With vdW-DF, we obtain for Bi2Se2Te (space group C2/m, monoclinic) a V/N of 34.7 Å³ per atom. When Bi2Se2Te (R-3m) is measured, the volume is 29.43 Å³/atom (diffraction).

With DFT-r2SCAN, we obtain for Ca3SSe2 (space group P-3m1, trigonal) (0.5 GPa) (remark: without LO-TO splitting) a highest phonon wavenumber at q = 0 (without LO–TO splitting) of 293 cm⁻¹.

Calculations on BaCu2GeSe4 (space group I222, orthorhombic) (biaxially strained by +0.75% in the (001) plane) with PET-MAD-S 1.6+D3(BJ) (machine-learned potential) yield an energy relative to the unstrained structure of 0.671 meV atom⁻¹ and a half-trace of the in-plane stress tensor (compression negative) of 0.567 GPa.

Calculations on BeHg4Se5 (space group I-4) (-2% biaxial strain in the (001) plane) with DFT-HSE06 yield a V/N of 25.9 Å³ per atom.

Calculations on La3As2Bi (space group P-3m1) with DFT-PBEsol yield a min. optical phonon freq. at Γ (imag. as negative) of 70.49 cm⁻¹.

With DFT (LDA), we obtain for Na2PbSnCl6 (space group R3, rhombohedral) (remark: doubtful: it includes the strain energy of another functional's geometry) a formation energy per atom of -1.50 eV/atom.

Calculations on CoB (space group P6_3/mmc, hexagonal) (at the lattice parameters of IrB) with r²SCAN+SOC yield a maximum on-site orbital magnetic moment (absolute value) of 0.042 μ_B.

With DFT-r2SCAN, we obtain for AgTlSiSe4 (space group I-4) a V/N of 26.5 Å³ per atom.

With DFT-PBEsol, we obtain for Pb4S2SeTe (space group I-42m, tetragonal) a formation energy per atom of -0.24 eV/atom.

Calculations on In3Ga3AlP7 (space group R3m) with DFT-PBEsol yield an electron effective mass m* of 0.10 m_e.

Calculations on Ba2InO3Br (space group P4/nmm) (+2% biaxial strain in the (001) plane) with DFT-r2SCAN yield a min. optical phonon freq. at Γ (imag. as negative) of 37.84 cm⁻¹, an average ε_∞ of 4.008 and a directionally averaged long-wavelength refractive index of 2.002.

With DFT-PBEsol, we obtain for Cd3Mg2STe4 (space group R3m) (remark: doubtful) a Tr(κ_L)/3 at 300 K of 3.061 W/(m K), a κ_ph(300 K) perpendicular to the c axis of 3.418 W/(m K), a phonon thermal conductivity along the c-axis at 300 K of 2.348 W/(m K) and a direction-averaged lattice contribution to the thermal conductivity at 300 K with every element isotopically pure of 3.110 W/(m K).

With DFT-r2SCAN, we obtain for InAl2AsP2 (space group P3m1, trigonal) a min. optical phonon freq. at Γ (imag. as negative) of 59.32 cm⁻¹.

With MACE-MPA-0 (machine-learned potential), we obtain for RuSi2 (space group Fm-3m, cubic) a V/N of 15.3 Å³ per atom.

Calculations on NaGe2H3O5 (space group P1) with DFT-r2SCAN yield a theoretical density of 2.810 g/cm3, an average nearest-neighbour interatomic distance of 1.394 Å, an a-axis length of 3.065 Å, a lattice parameter b of 6.136 Å, a lattice parameter c of 7.904 Å and a mean distance between the sodium site and the 4 closest atoms of 2.270 Å.

With DFT-PBEsol, we obtain for ordered CdS0.5Se0.5 (space group P3m1, trigonal) a formation energy per atom of -0.59 eV/atom.